- rock-salt PbSe (space group Fm-3m, #225), shear strain of +5.4% between the [001] and [110] directions: DFT-HSE06 lowest optical phonon at the zone centre (negative if imaginary) -26.36 cm⁻¹
- Au2ZnSiS4 (space group I-4): MACE-MPA-0 (machine-learned potential) (remark: without LO-TO splitting) highest zone-center phonon frequency 417 cm⁻¹
- Al2 Ga1 N1 P2 (space group P3m1, #156), -1% (0001) biaxial strain: DFT-HSE06 lattice constant a 3.564 Å, density 3.330 g/cm³, mean distance to the nearest neighbour 2.141 Å, shortest distance from Ga to its first shell of neighbours 1.967 Å, longest distance from Ga to its first shell of neighbours 1.967 Å
- Au1 Ba1 Ge3 (space group I4mm, #107): DFT-r2SCAN density 8.069 g/cm³, mean distance to the nearest neighbour 2.794 Å, lattice constant a 4.689 Å, lattice constant c 10.34 Å, mean distance from the Au site to its 5 nearest neighbours 2.628 Å
- Cd1 Se1 Te2 Zn2 (space group P2, #3): DFT-HSE06 shortest distance from Te to its first shell of neighbours 2.664 Å, longest distance from Te to its first shell of neighbours 2.845 Å
- Mo2 P4 Ta1 W1 (space group Amm2, #38): DFT (LDA) volume 14.3 Å³ per atom
- bct Si (space group I4/mmm, #139): CHGNet 0.3.0 (machine-learned potential) volume 21.5 Å³ per atom [experiment: Si (Fd-3m): volume 20.02 Å³/atom (298 K, diffraction)]
- Ag1 Ga1 Hf4 (space group I422, #97): DFT-PBEsol density of states within about 0.2 eV of the Fermi level 1.048 states/eV per atom, shear modulus (Hill average) 36.06 GPa, Young's modulus (Hill average) 98.74 GPa, elastic constant C11 169.9 GPa, elastic constant C12 96.90 GPa, elastic constant C13 106.9 GPa
- HgBe3S2Se2 (space group Pmm2), -1.6% biaxial strain in the (001) plane: LAK energy relative to the unstrained cell 3.848 meV/atom, mean in-plane stress, positive in tension -2.054 GPa
- Au5 Fe1 (space group Cmmm, #65): DFT-r2SCAN (remark: without LO-TO splitting) highest zone-center phonon frequency 162 cm⁻¹
- Br2 Ca1 I4 Sb1 Tl1 (space group C2, #5): DFT-PBEsol formation energy -1.10 eV per atom
- AuN2Te (space group P-1): DFT (LDA) volume 23.8 Å³ per atom